First-principles data

optB86b-vdW run on Sn2Te5 in C2/m finished: calculated minimum direct band gap = 0.645 eV
PBEsol run on Al2CuAgSe4 in I-42m, no. 121, (100)-oriented surface, film thickness 11.2 Å finished: calculated minimum direct band gap = 0.589 eV
HSE06 run on Al2SrTe4 in I422, no. 97, (100)-oriented surface, film thickness 8.2 Å finished: calculated minimum direct band gap = 2.870 eV
HLE16 run on Sr2RaF6 in I4/mmm, no. 139, (100)-oriented surface, film thickness 8.4 Å finished: calculated minimum direct band gap = 6.889 eV
HISS+SOC run on Pb3TeO4I2 in Amm2, no. 38, (010)-oriented surface, film thickness 5.7 Å finished: calculated minimum direct band gap = 3.158 eV
HSE06 run on Al2Si2O7, thin film exposing the (010) face, ~12 Å thick, indexed on the ordered crystal's axes, outermost Al replaced by Ga finished: calculated minimum direct band gap = 5.944 eV
HSE06 run on CdSr2O3 in P-3m1, no. 164, (10-10)-oriented surface, film thickness 15.4 Å (remark: doubtful: the cells may differ in a second way, such as a distortion that only some of them made, so their differences needn't come from the stated change) finished: calculated minimum direct band gap = 2.515 eV
HSE06 run on CaSr2P4 in Fdd2, no. 43, (010)-oriented surface, film thickness 4.3 Å finished: calculated minimum direct band gap = 2.073 eV
HSE03 run on SnPb4S4Se in Cm, no. 8 finished: calculated minimum direct band gap = 0.531 eV
LDA run on GaRbPH in P3m1, no. 156, (11-20)-oriented surface, film thickness 5.9 Å finished: calculated minimum direct band gap = 1.144 eV
HISS run on PtSnHfSe6 in R3, no. 146, two-dimensional (2D) nanosheet, 1-layer-thick film finished: calculated minimum direct band gap = 2.354 eV, hole eff. mass (directional harmonic avg.) = 0.301 m_e
r2SCAN+D3(BJ) run on P in P-3m1 (remark: doubtful: it relaxed to a cell whose proportions differ from the given one's by over 8%) finished: calculated minimum direct band gap = 1.929 eV; vs experimental value: P (orthorhombic black phosphorus (A17), Cmce): band gap 0.35 eV